DFT-PBEsol gives CoNiSi2 (Pmn21) a volume of 11.6 Å³/atom.

DFT-PBEsol predicts that Y2Pt2SiTe (R3m) has a volume of 22.2 Å³/atom.

PBE+U gives EuRuGe2 (Pnma) a volume of 20.9 Å³/atom.

PBE+rVV10L predicts that AgI (No. 225) has a volume of 28.2 Å³/atom. In experiments on AgI (P6mm), the volume is 34.45 Å³/atom (diffraction).

DFT-PBEsol predicts that MgSnN2 (P3m1) has a volume of 14.0 Å³/atom.

rSCAN gives zinc blende BeSe (No. 216) (uniaxial strain ∥ [111]: -3.6%) a volume of 16.7 Å³/atom.

SCAN predicts that TiHfGe2 (No. 166) has a volume of 18.1 Å³/atom.

PET-MAD-S 1.6+D3(BJ) (machine-learned potential) predicts that Sn2TlAgAs4 (No. 82) (P = 3 GPa) has a volume of 26.8 Å³/atom.

DFT-PBEsol predicts that PdSeO4 (No. 15) has a volume of 15.8 Å³/atom.

vdW-DF2 gives Ti8O13 (R-3) a volume of 12.3 Å³/atom.

PET-MAD-S 1.6+D3(BJ) (machine-learned potential) gives GaIn3Se2S2 (No. 156) (biaxially strained by -3% in the (0001) plane) a volume of 25.4 Å³/atom.

DFT-PBE predicts that NiCoRuSi6 (No. 156) (P = 4.5 GPa) has a volume of 13.4 Å³/atom.

DFT-PBEsol predicts that cubic perovskite NbKO3 (uniaxial strain ∥ [111]: +1.2%) has a volume of 12.7 Å³/atom. As measured, unstrained NbKO3 (P4mm) has a volume of 12.98 Å³/atom (diffraction).

DFT-PBEsol gives HfSnO4 (Cmmm) (+0.8% biaxial strain in the (001) plane) a volume of 12.4 Å³/atom.

rev-vdW-DF2 predicts that MoWNb2S8 (No. 187) (uniaxial strain ∥ [11-20]: +0.5%) has a volume of 18.6 Å³/atom.

DFT-PBEsol gives Nb2PbBa3O9 (No. 194) a volume of 16.5 Å³/atom.

DFT-PBEsol predicts that tetragonal ZrOS (No. 129) (biaxially strained by -2.4% in the (110) plane) has a volume of 13.0 Å³/atom. Experimentally, unstrained ZrOS (P213) has a volume of 15.40 Å³/atom (diffraction).

DFT-PBE gives SnSiGe2 (No. 115) a volume of 25.7 Å³/atom.

DFT-PBE predicts that IrCaSi3 (No. 107) has a volume of 17.6 Å³/atom.

DFT-PBE gives TaWN2 (Pmm2) (+0.75% biaxial strain in the (001) plane) a volume of 10.7 Å³/atom.

GFN1-xTB (tight binding) gives MoSi7C8 (No. 160) a volume of 11.6 Å³/atom.

PBE+D3(BJ) gives CuB2I8 (No. 164) a volume of 34.1 Å³/atom.

DFT (LDA) predicts that GeGaSb3Te7 (No. 156) has a volume of 29.0 Å³/atom.

CHGNet 0.3.0+D3(BJ) (machine-learned potential) predicts that Sb2Te3 (No. 166) (biaxially strained by -0.5% in the (0001) plane) has a volume of 31.6 Å³/atom. As measured, unstrained Sb2Te3 (R-3m) has a volume of 31.24 Å³/atom (diffraction).

PET-OMat-S (machine-learned potential) gives PdPt3GeSi3 (No. 6) (uniaxial strain ∥ [010]: -1%) a volume of 15.6 Å³/atom.

CHGNet 0.3.0 (machine-learned potential) predicts that hexagonal LaBr3 (No. 176) (biaxially strained by +1.2% in the (0001) plane) has a volume of 32.8 Å³/atom. Experimentally, unstrained LaBr3 (P63/m) has a volume of 30.98 Å³/atom (diffraction).

DFT-PBE predicts that Mo2WTaN4 (No. 25) has a volume of 10.4 Å³/atom.

MACE-MPA-0 (machine-learned potential) predicts that Fe2MgO4 (No. 227) (remark: not the ground state) has a volume of 11.4 Å³/atom. In experiments on it, the volume is 10.43 Å³/atom (diffraction).

DFT-PBEsol predicts that ScGaBN3 (No. 156) has a volume of 10.4 Å³/atom.

PET-OMAD-S+D3(BJ) (machine-learned potential) gives Zn2SSe (No. 115) a volume of 20.1 Å³/atom.

DFT-PBEsol gives Sn2GeGa (No. 8) a volume of 22.3 Å³/atom.

DFT-PBEsol predicts that CuSrOS (No. 47) has a volume of 17.7 Å³/atom.